Within r2SCAN, TiNb₅NiPt (Pmm2, #25) (ε_biax = +1.5% in the (100) plane) is found to have a density of states within about 0.2 eV of the Fermi level of 0.784 states/eV per atom, an energy relative to the unstrained cell of 9.204 meV/atom and a mean in-plane stress, positive in tension of 5.822 GPa.
RbNa₂MnO₄ (I4̄, #82) was studied in HSE06, where its density equals 3.042 g/cm³, its mean distance to the nearest neighbour equals 1.988 Å, its lattice constant a equals 5.130 Å, its lattice constant c equals 10.39 Å and its mean distance from the Mn site to its 4 nearest neighbours equals 1.689 Å.
CsCdZn3As3 (Pmm2) was studied in r2SCAN (remark: doubtful: the gap is so narrow that the bands may be inverted), where its electron effective mass equals 0.22 m_e.
TiPdGe (P6̄m2, #187) was studied in r2SCAN, where its bulk modulus equals 160 GPa.
Tl₂Cu₃Se₄ (Fmmm, #69) was studied in PBEsol, where its density equals 7.817 g/cm³, its mean distance to the nearest neighbour equals 2.565 Å, its lattice constant a equals 6.020 Å, its lattice constant b equals 10.86 Å, its lattice constant c equals 11.89 Å and its mean distance from the Cu site to its 4 nearest neighbours equals 2.417 Å.
ordered Sn₂.₅Si₀.₅C₂ (Cm, #8) was studied in SevenNet-0 (machine-learned potential) (remark: without LO-TO splitting), where its highest zone-center phonon equals 1110 cm-1.
Within PBEsol, Ti₃MoN₄ (R3̄m, #166) is found to have a calculated band gap of 0.00 eV.
LaNi₂O₄ (I4₁/a, #88) was studied in r2SCAN, where its formation energy equals -2.04 eV/atom.
Ba₄SbTe₂Br (I4/mmm, #139) was studied in r2SCAN, where its calculated band gap equals 0.93 eV.
Within SevenNet-0+D3(BJ) (machine-learned potential), Ba₂CaO₃ (P3̄m1, #164) is found to have an elastic constant C44 of 40.35 GPa, a Poisson's ratio (Hill average) of 0.289, a longitudinal speed of sound in a polycrystal of 4.720 km/s, a transverse speed of sound in a polycrystal of 2.570 km/s and an elastic Debye temperature of 321.9 K.
Within r2SCAN+D3(BJ), CdBi2S4 (R-3m) is found to have a calculated band gap of 1.23 eV.
Experimentally, unstrained TiSe2 (P-3m1) has a volume of 21.60 Å³/atom (diffraction). Within LDA, 1T-TiSe2 (P-3m1) (+0.75% uniaxial strain along [11-20]) is found to have a volume of 20.4 Å³/atom.
CsMoSeO6 (P312) was studied in LDA (remark: doubtful: it includes the strain energy of another functional's geometry), where its formation energy equals -1.70 eV/atom.
Within r2SCAN, Li2BeSn (F-43m) is found to have a formation energy of -0.19 eV/atom.
Within WC, K₂TeAt₆ (I4/m, #87) (remark: doubtful: it includes the strain energy of another functional's geometry) is found to have a formation energy of -0.77 eV/atom.
Within r2SCAN+rVV10, B20 PtAl (P213) is found to have a density of states within about 0.2 eV of the Fermi level of 0.194 states/eV per atom.
Within PBEsol, BaYCuTe₂Se (Cmc2₁, #36) is found to have a hole mass (harmonic mean over directions) of 0.331 m_e.
Mg₂Cd₃S₃Se₂ (Imm2, #44) ([001] axis strained uniaxially by +1%) was studied in PBEsol0, where its calculated smallest direct gap equals 2.877 eV.
Within EAM (force field), Co₂AgAl₃ (P3m1, #156) (remark: without LO-TO splitting) is found to have a highest zone-center phonon of 300 cm-1.
Rb₄CuAu₃O₈ (Cm, #8) (at a pressure of 2 GPa) was studied in PET-OMAD-S (machine-learned potential), where its volume equals 19.3 Å³/atom.
Experimentally, unstrained Si3N4 (P63/m) has a volume of 10.40 Å³/atom (295 K, diffraction). cubic trisilicon tetranitride ([110] axis strained uniaxially by -0.8%) was studied in PBEsol, where its volume equals 8.3 Å³/atom.
Within PBEsol, VCoSi (P6̄2m, #189) (cell parameters taken from MnCoSi) is found to have a calculated band gap of 0.00 eV.
Experiment gives C10H2F4O2S (P-1) at ambient pressure a volume of 11.88 Å³/atom (120 K, diffraction). Within r2SCAN+D3(BJ), C₁₀H₂F₄O₂S (P1̄, #2) (at a pressure of 4 GPa) is found to have a volume of 9.8 Å³/atom.
Within HSE06, CuAu₃Ag₂In₄Sn₂ (C2, #5) (remark: doubtful: a label or description may not fit the structure that was computed) is found to have a density of states within about 0.4 eV of the Fermi level of 0.363 states/eV per atom.